First-principles data

Formula  Space group  Case  Functional  Result  measured
CoSb$_3$ skutterudite  -  -  r2SCAN meta-GGA  isotropic shear modulus 65.9 GPa; E (polycrystalline average) 160 GPa; Poisson's ratio (polycrystalline average) 0.211; elastic constant C$_{11}$ 200 GPa; elastic constant C$_{12}$ 37.8 GPa; elastic constant C$_{13}$ 37.8 GPa  shear modulus 57 GPa (skutterudite, 298 K, 95% dense), Young's modulus 148 GPa (skutterudite, 298 K, 99% dense), Poisson's ratio 0.2 (skutterudite, 298 K, 99% dense)
chalcopyrite ZnGeAs$_2$  I$\bar{4}$2d, #122  -  revPBE+D3  volume 22.1 Å³ per atom  volume 22.40 Å³/atom (diffraction)
monoclinic Ta$_2$Rb$_3$AsS$_{11}$  Cc, #9  -  r²SCAN0  enthalpy of formation -1.04 eV/atom  -
alamosite (PbSiO$_3$)  -  -  B3LYP  calculated band gap E$_g$ 4.70 eV  -
monazite-(Nd) (NdPO$_4$)  -  -  DFT (PBE)  elastic constant C$_{33}$ 159 GPa; elastic constant C$_{44}$ 51.2 GPa; elastic constant C$_{66}$ 49.8 GPa  -
triphylite (FeLiPO$_4$)  -  r2SCAN+U relaxed structure  mBJ  calculated minimum direct energy gap 3.16 eV  -
Pd2ZrIn  Fm-3m  -  SCAN  length of lattice vector a 6.558 angstrom  a = 6.553 Å (polycrystal, powder X-ray diffraction)
Cs2HgCl4  Pnma  -  r²SCAN+D3  isotropic shear modulus 3.68 GPa; E (polycrystalline average) 10.0 GPa; Poisson's ratio (polycrystalline average) 0.361; elastic constant C$_{11}$ 35.4 GPa; elastic constant C$_{12}$ 8.6 GPa; elastic constant C$_{13}$ 7.2 GPa  -
orthorhombic AlO$_2$H  Pmn2$_1$, #31  -  PBE0  length of lattice vector a 2.829 angstrom; b-axis lattice constant 4.231 angstrom; unit-cell parameter c 4.715 angstrom  a = 2.832, b = 4.224, c = 4.713 Å (diffraction, on the paper's own axes)
Fe2P  P-62m  -  OFR2  total magnetic moment per atom 0.99 μB/atom  saturation moment per atom 0.98 μB (single crystal, 4.2 K, magnetization along the principal axes)
PrScO3  Pnma  -  r²SCANh  length of lattice vector a 5.803 angstrom; b-axis lattice constant 8.040 angstrom; unit-cell parameter c 5.609 angstrom  a = 5.78, b = 8.024, c = 5.607 Å (orthorhombic perovskite, Pnma setting, powder X-ray diffraction, on the paper's own axes)
CdIn2S4  Fd-3m  -  r²SCAN+rVV10  static dielectric constant ε$_0$ 12.3  static permittivity 17